{"formula": "Sc4AsSe3", "sg": "Cmmm", "case": "+1% biaxial strain in the (001) plane", "xc": "DFT-HSE06", "remark": "without LO-TO splitting", "maximum zone-center phonon frequency (no LO-TO splitting) [cm^-1]": 269}
{"formula": "V₂MoCr", "sg": "Fm-3m", "case": "under uniaxial strain of -0.75% in the [110] direction", "xc": "DFT-HSE06", "remark": "without LO-TO splitting", "maximum zone-center phonon frequency (no LO-TO splitting) [cm^-1]": 324}
{"formula": "Nb₃V₂Cr", "sg": "Cmmm", "xc": "DFT-r2SCAN", "remark": "without LO-TO splitting", "maximum zone-center phonon frequency (no LO-TO splitting) [cm^-1]": 266}
{"formula": "La2PtGa", "sg": "Amm2", "xc": "DFT-r2SCAN", "remark": "without LO-TO splitting", "maximum zone-center phonon frequency (no LO-TO splitting) [cm^-1]": 154}
{"formula": "SnGeSi4", "sg": "P3m1", "case": "at 4 GPa", "xc": "DFT-PBEsol", "remark": "without LO-TO splitting", "maximum zone-center phonon frequency (no LO-TO splitting) [cm^-1]": 492}
{"formula": "LuTaO4", "sg": "P2/c", "xc": "DFT-PBEsol", "remark": "without LO-TO splitting", "maximum zone-center phonon frequency (no LO-TO splitting) [cm^-1]": 805}
{"formula": "stannite-type Cu₂ZnSnS₄", "case": "under uniaxial strain of +1.5% in the [100] direction", "xc": "PET-OMat-S (machine-learned potential)", "remark": "without LO-TO splitting", "maximum zone-center phonon frequency (no LO-TO splitting) [cm^-1]": 325, "measured": "unstrained Cu2ZnSnS4 (I-4): highest zone-centre phonon 352 cm⁻¹ (single crystal, polarised Raman scattering)"}
{"formula": "In₂GaNAs₂", "sg": "P3m1", "xc": "DFT (LDA)", "remark": "without LO-TO splitting", "maximum zone-center phonon frequency (no LO-TO splitting) [cm^-1]": 566}
{"formula": "MgAg₂SnSe₄", "sg": "P-42m", "case": "under uniaxial strain of -1.5% in the [001] direction", "xc": "DFT-r2SCAN", "remark": "without LO-TO splitting", "maximum zone-center phonon frequency (no LO-TO splitting) [cm^-1]": 283}
{"formula": "ordered CdS₀.₂₅Se₀.₇₅", "sg": "Pmn2₁", "case": "at a pressure of 1.5 GPa", "xc": "DFT-HSE06", "remark": "without LO-TO splitting", "maximum zone-center phonon frequency (no LO-TO splitting) [cm^-1]": 276}
{"formula": "ordered Cd₀.₈Zn₀.₂S₀.₂Te₀.₈", "sg": "R3m", "case": "-1.5% biaxial (11-20) strain at constant perpendicular cell length", "xc": "DFT-PBEsol", "remark": "without LO-TO splitting", "maximum zone-center phonon frequency (no LO-TO splitting) [cm^-1]": 278}
{"formula": "BaLa₂SnO₆", "sg": "R3", "xc": "DFT-r2SCAN", "remark": "without LO-TO splitting", "maximum zone-center phonon frequency (no LO-TO splitting) [cm^-1]": 568}
{"formula": "ordered Ca₂Se₀.₅S₂.₅", "sg": "Cm", "xc": "PET-OMAD-S (machine-learned potential)", "remark": "without LO-TO splitting", "maximum zone-center phonon frequency (no LO-TO splitting) [cm^-1]": 399}
{"formula": "ordered Sr₀.₅Ca₀.₅Br", "sg": "R-3m", "xc": "DFT-r2SCAN", "remark": "without LO-TO splitting", "maximum zone-center phonon frequency (no LO-TO splitting) [cm^-1]": 153}
{"formula": "Y₂RuPdZn", "sg": "Imm2", "case": "at the lattice parameters of Y₂RuNiZn", "xc": "DFT-r2SCAN", "remark": "without LO-TO splitting", "maximum zone-center phonon frequency (no LO-TO splitting) [cm^-1]": 253}
{"formula": "ordered KNa₀.₅Li₀.₅ZnSe₂", "sg": "C222", "xc": "DFT-PBEsol", "remark": "without LO-TO splitting", "maximum zone-center phonon frequency (no LO-TO splitting) [cm^-1]": 393}
{"formula": "In2GaAl3P6", "sg": "C222", "xc": "DFT-r2SCAN", "remark": "without LO-TO splitting", "maximum zone-center phonon frequency (no LO-TO splitting) [cm^-1]": 436}
{"formula": "Zr₄AgGa", "sg": "I422", "xc": "MACE-MPA-0 (machine-learned potential)", "remark": "without LO-TO splitting", "maximum zone-center phonon frequency (no LO-TO splitting) [cm^-1]": 155}
{"formula": "Ti₄PtLi", "sg": "P4/mmm", "case": "-0.8% equibiaxial strain in (110)", "xc": "DFT-PBEsol", "remark": "without LO-TO splitting", "maximum zone-center phonon frequency (no LO-TO splitting) [cm^-1]": 400}
{"formula": "ZrTeHI", "sg": "R3m", "xc": "r2SCAN+D3(BJ)", "remark": "without LO-TO splitting", "maximum zone-center phonon frequency (no LO-TO splitting) [cm^-1]": 925}
{"formula": "MgGa2Se2Te2", "sg": "C2", "xc": "DFT-r2SCAN", "remark": "without LO-TO splitting", "maximum zone-center phonon frequency (no LO-TO splitting) [cm^-1]": 268}
{"formula": "K₂CdGeO₄", "sg": "I-4", "xc": "SevenNet-l3i5 (machine-learned potential)", "remark": "without LO-TO splitting", "maximum zone-center phonon frequency (no LO-TO splitting) [cm^-1]": 693}
{"formula": "Ta2IrPtCu2Al2", "sg": "P-4m2", "xc": "DFT-PBEsol", "remark": "without LO-TO splitting", "maximum zone-center phonon frequency (no LO-TO splitting) [cm^-1]": 296}
{"formula": "LaAuN", "sg": "P4/nmm", "xc": "DFT-PBEsol", "remark": "without LO-TO splitting", "maximum zone-center phonon frequency (no LO-TO splitting) [cm^-1]": 432}
{"formula": "Al4NAs2P", "sg": "R3m", "xc": "HSE12s", "remark": "without LO-TO splitting", "maximum zone-center phonon frequency (no LO-TO splitting) [cm^-1]": 724}
{"formula": "Ru₄Al₃Si", "sg": "Pmmm", "xc": "DFT-PBEsol", "remark": "without LO-TO splitting", "maximum zone-center phonon frequency (no LO-TO splitting) [cm^-1]": 369}
{"formula": "HgSnN₂", "sg": "I-42d", "case": "at the lattice parameters of CdSnN₂", "xc": "PET-OMat-S (machine-learned potential)", "remark": "without LO-TO splitting", "maximum zone-center phonon frequency (no LO-TO splitting) [cm^-1]": 656}
{"formula": "Cd3Hg3S4Se2", "sg": "P3m1", "xc": "Stillinger-Weber (force field)", "remark": "without LO-TO splitting", "maximum zone-center phonon frequency (no LO-TO splitting) [cm^-1]": 369}
{"formula": "ordered Mg₀.₂₅Cd₀.₂₅Zn₀.₅O", "sg": "Cmmm", "case": "+1.5% shear, axes [010] and [001]", "xc": "DFT-PBEsol", "remark": "without LO-TO splitting", "maximum zone-center phonon frequency (no LO-TO splitting) [cm^-1]": 541}
{"formula": "ordered ZrIn₀.₅Al₀.₅", "sg": "Cmmm", "xc": "DFT-PBEsol", "remark": "without LO-TO splitting", "maximum zone-center phonon frequency (no LO-TO splitting) [cm^-1]": 263}
{"formula": "PCl₃", "sg": "P6₃", "case": "at a pressure of 1 GPa", "xc": "PET-MAD-S 1.6+D3(BJ) (machine-learned potential)", "remark": "without LO-TO splitting", "maximum zone-center phonon frequency (no LO-TO splitting) [cm^-1]": 512}
{"formula": "ordered In₂Se₂.₅S₀.₅", "sg": "Pm", "xc": "PET-MAD-S 1.6 (machine-learned potential)", "remark": "without LO-TO splitting", "maximum zone-center phonon frequency (no LO-TO splitting) [cm^-1]": 334}